DFT results

When epsilon-FeSi (P2$_1$3) is calculated with RPBE, the formation energy is -0.45 eV/atom. Experimentally, it has a formation enthalpy of -19.2 kcal/mol (FeSi type).

We ran rev-vdW-DF2 on BN (Fmm2) (at 3 GPa) (remark: without LO-TO splitting) and found that its highest zone-center phonon is 1356 cm-1. As measured, BN (hexagonal, AA' stacking, P63/mmc) at ambient pressure has a highest zone-centre phonon of 1367 cm⁻¹ (infrared spectroscopy).

When As$_2$GaIn$_3$P$_2$ (Amm2) (at 0.5 GPa) is calculated with GLLB-SC, the calculated smallest direct gap is 0.676 eV.

We ran GGA-PBEsol on Pb$_7$S$_4$Se$_4$Sn (Cmmm) and found that its lattice constant a is 8.458 Å, its lattice constant b is 16.91 Å, its lattice constant c is 5.980 Å, its density is 7.815 g/cm³ and its mean distance to the nearest neighbour is 2.971 Å.

We ran GGA-PBE on intermetallic NaAu$_4$Bi$_2$ (R-3m) and found that its calculated band gap is 0.00 eV.

When Al$_2$O$_6$Te (Cmmm) is calculated with PBEsol+D3, the electron effective mass is 0.26 m_e.

We ran GGA-PBEsol on InGa$_2$Al$_3$As$_6$ (indium gallium aluminum arsenide) (Pm) and found that its calculated band gap is 0.81 eV.

We ran GGA-PBE on beta-Ge$_3$N$_4$ (started as P63/m) and found that its lowest optical phonon at the zone centre (negative if imaginary) is 105.4 cm⁻¹, its mean electronic relative permittivity is 5.205 and its long-wavelength refractive index (mean over directions) is 2.282. Experimentally, Ge3N4 (Fd-3m) has a refractive index of 2.4 (Brillouin scattering combined with laser ultrasonics).

When NbWMo2S8 (Cm) (at 1.5 GPa) is calculated with PBE+D3(BJ), the calculated band gap is 0.00 eV.

We ran GGA-PBE on Pb$_3$Zr$_2$TiO$_9$ (lead zirconium titanium oxide) (Cm) (+1.5% uniaxial strain along [001]) and found that its longest distance from Zr to its first shell of neighbours is 2.293 Å and its mean transverse strain is -0.428 %.

When Cu$_2$InGaO$_4$ (copper indium gallium oxide) (C2/m) is calculated with LDA (remark: without LO-TO splitting), the highest zone-center phonon is 699 cm-1.

When Hf$_3$Al$_3$C$_5$ (hafnium aluminum carbide) (P6$_3$/mmc) (+1% biaxial strain in the (0001) plane) is calculated with optB88-vdW, the density of states within about 0.4 eV of the Fermi level is 0.084 states/eV per atom.